Calculated properties

## Au4Rh (space group I4/m, tetragonal), (110) surface plane, film 13.5 angstroms in thickness
HSEsol results
electronic density of states near the Fermi level (within about 0.2 eV): 0.490 states/eV per atom

## Ca3Pd4Zr (space group P4/mmm, tetragonal)
MACE-MPA-0 (machine-learned potential) results
G_H: 27.04 GPa
VRH Young's modulus: 70.94 GPa
C11: 96.99 GPa
C12: 52.01 GPa
C13: 45.16 GPa
C33: 88.41 GPa

## Ag8In2Sn (space group P-1, triclinic), neutral indium vacancy defect (v_{In}), 33-atom supercell, referenced to the pure elements
GGA-PBEsol results
formation enthalpy: 0.9 eV

## SiSe (space group Cmc21), sheet, 2 layers
rVV10 results
m_e*: 0.35 m0

## C3O2Zr6 (space group C2/m, monoclinic)
HSE06 hybrid DFT results
calculated electronic band gap: 0.0 eV

## Sc4FeTe (space group C2/c), (001) surface, 7.6 Å film
GGA-PBEsol results
work function: 3.1 eV

## ordered SnSe0.625S0.375 (space group P1, triclinic)
vdW-DF results
remark: doubtful: it includes the strain energy of another functional's geometry
energy relative to the composition-weighted average of SnS and SnSe in their Cmc21 forms: 5.433 meV atom⁻¹

## Al3B2Fe4 (space group P4/mmm, tetragonal), zinc substitutional on aluminum (Zn_{Al}) (next to 2 Al, 4 B and 8 Fe), 1 of 12 replaced
DFT-LDA results
remark: doubtful: it includes the strain energy of another functional's geometry
substitution energy E_sub: 1.2 eV

## ordered Hf0.5Zr2.5In2 (space group P4/mmm, tetragonal)
PET-OMat-S (machine-learned potential) results
remark: without LO-TO splitting
highest phonon wavenumber at q = 0 (without LO–TO splitting): 180 cm-1

## CdSnO3 (space group R32), Ag substituting for Cd, 1 in 6
rSCAN results
calculated maximum bandgap in the neighbourhood of the Fermi energy: 0.203 eV
calculated highest occupied to lowest unoccupied eigenvalue gap: 0.000 eV
observed: undoped CdSnO3 (Pnma): optical gap 3.0 eV (at an unstated temperature)

## CsI4 (space group P21/c), (001) surface, 5.1 Å film
r2SCAN meta-GGA results
surface energy γ: 0.1 J/m2

## B2Cr5Ge (space group I4/mcm, tetragonal), neutral chromium vacancy defect (v_{Cr}) (3-fold site), 32-atom supercell, referenced to the pure elements
r²SCAN+rVV10 results
formation enthalpy: 1.2 eV

## ZrMnCu4 (space group F-43m)
r2SCAN meta-GGA results
electronic density of states near the Fermi level (within about 0.4 eV): 0.640 states/eV per atom
electron spin polarization in an energy window around E_F: -32.44 %
G_H: 66.10 GPa
VRH Young's modulus: 171.1 GPa
C11: 216.1 GPa
C12: 100.0 GPa

## Cl6Cu2Te (space group R-3, rhombohedral), 2D sheet, 2-layer slab
r²SCAN+D3(BJ) results
valence band maximum below the vacuum level: 6.0 eV

## S5Se3Sn2TaTi (space group Pm, monoclinic)
r²SCAN+D3(BJ) results
electronic density of states near the Fermi level (within about 0.4 eV): 0.232 states/eV per atom
energy relative to the composition-weighted average of TiSn2TaS8 and TiSn2TaSe8 in their P2/m forms: 2.718 meV atom⁻¹

## Ni3Sr2 (space group Cmce, orthorhombic), (110) surface plane, film 6.7 angstroms in thickness
mBEEF results
remark: doubtful: it includes the strain energy of another functional's geometry
surface energy γ: 0.8 J/m2